DFT results

Formula, Space group, System, Functional, Remark, Result, measured
GeSi2N4, Pm, pressurized to 1.5 GPa, GFN1-xTB (tight binding), -, hole mass (harmonic mean over directions) 1.974 m_e, -
YAuSb2, P4/nmm, -, MACE-MPA-0 (machine-learned potential), -, volume 24.3 Å³/atom, -
RuIrCuAl, P4mm, -, RPBE, -, computed band gap 0.00 eV, -
HgBr, I4/mmm, -, r²SCAN, -, hole mass (harmonic mean over directions) 0.721 m_e, -
CdPSe3, -, "2D slab, biaxial strain ε∥ = +4%", HSE06@PBE, -, computed band gap 1.91 eV, -
TiO2, P3121, "ε_[1-100] = +0.8%, uniaxial", PBEsol, -, mean transverse strain -0.301 %, -
Gd4HfSb9, P4/n, -, PBE+U, -, largest spin moment on one atom 6.930 μB, -
CaZn2Cu3, Cmmm, +1.5% uniaxial strain along [100], SCAN, "doubtful: the k-mesh, or the interpolation on it, may be too coarse", density of states within about 0.2 eV of the Fermi level 0.428 states/eV per atom, -
SrAl2TiO6, Imm2, -3% biaxial strain in the (010) plane, PBE, doubtful, energy relative to the unstrained cell 19.32 meV/atom, -
AgCuPtSn, F-43m, -, r²SCAN, -, density of states within about 0.2 eV of the Fermi level 0.320 states/eV per atom; mean Fermi velocity 10.36 10⁵ m/s, -
CaCl2-type CaBr2, Pnnm, -, PBE, -, volume 33.6 Å³/atom, volume 32.74 Å³/atom (diffraction)
Nd2ZnVO6, P4/mmm, -, PBEsol, -, density 7.308 g/cm³; mean distance to the nearest neighbour 2.027 Å; lattice constant a 3.819 Å; lattice constant c 7.802 Å; mean distance from the V site to its 6 nearest neighbours 1.883 Å, -
SrScSn2Si2, Amm2, -1.5% isotropic strain within the (001) plane, LDA, doubtful, energy relative to the unstrained cell 3.629 meV/atom, -
Eu12Pd6Ge, Im-3, -, PBE+U, -, volume 31.8 Å³/atom, -
In2PSb, P-4m2, -, LDA, -, elastic constant C44 32.60 GPa; Poisson's ratio (Hill average) 0.306; Vickers hardness (empirical estimate) 3.805 GPa; longitudinal speed of sound in a polycrystal 4.057 km/s; transverse speed of sound in a polycrystal 2.146 km/s; elastic Debye temperature 232.4 K, -
Pd3Cu3Sn2, R3m, -, PBE, -, formation energy -0.26 eV/atom, -